Simulation summary

Within PBE+U, cubic Eu3Au4Sn4 (I-43m) is found to have a ΔHf of -0.52 eV per atom.
hexagonal CdIn2SnO6 (P-6m2) was studied in PBEsol+D3(BJ) (remark: doubtful: it includes the strain energy of another functional's geometry), where its ΔHf equals -1.39 eV per atom.
Within DFT-PBEsol, monoclinic HfW2O6 (C2) is found to have a ΔHf of -2.17 eV per atom.
tetragonal CoNiCuAl (I-4m2) was studied in LAK (remark: doubtful: it includes the strain energy of another functional's geometry), where its ΔHf equals -0.10 eV per atom.
orthorhombic MnFePt2 (Pmmm) was studied in DFT-PBE, where its ΔHf equals -0.37 eV per atom.
Within LAK, ScAlN2 (P3m1) is found to have a ΔHf of -1.61 eV per atom.
Within DFT-PBEsol, rhombohedral SnSi3CGe3 (R3m) (remark: doubtful: it includes the strain energy of another functional's geometry) is found to have a ΔHf of 0.28 eV per atom.
Within DFT-PBE, orthorhombic GaAl2NAs2 (Imm2) is found to have a ΔHf of -0.45 eV per atom.
Within DFT-PBEsol, Cu2InAlO4 (C2/m) is found to have a ΔHf of -1.62 eV per atom.
rhombohedral ordered SnTe1.5Se0.5 (R-3m) was studied in DFT-PBEsol, where its ΔHf equals -0.14 eV per atom.
Within DFT-PBEsol, hexagonal Au2In (P63/mmc) is found to have a ΔHf of -0.13 eV per atom.
monoclinic ordered Ge1.5Si1.5N4 (Pm) was studied in PET-OMat-S+D3(BJ) (machine-learned potential), where its ΔHf equals -0.71 eV per atom.
Within LAK, monoclinic ordered Y3Sc0.5Ga0.5N4 (P2/m) (remark: doubtful: it includes the strain energy of another functional's geometry) is found to have a ΔHf of -1.62 eV per atom.
As measured, SiO2 (P3121) has a formation enthalpy of -910.9 kJ/mol (low quartz (α-quartz), 298 K). alpha-quartz SiO2 (P3121) was studied in DFT-PBE, where its ΔHf equals -2.79 eV per atom.
Within DFT-PBEsol, tetragonal ordered Mg2Sn0.5Ge0.5 (P4/mmm) is found to have a ΔHf of -0.23 eV per atom.
Experiment gives NiSi (Pnma) a formation enthalpy of -86.3 kJ/mol. Within DFT-PBEsol, orthorhombic nickel monosilicide (NiSi) (Cmmm) is found to have a ΔHf of -0.39 eV per atom.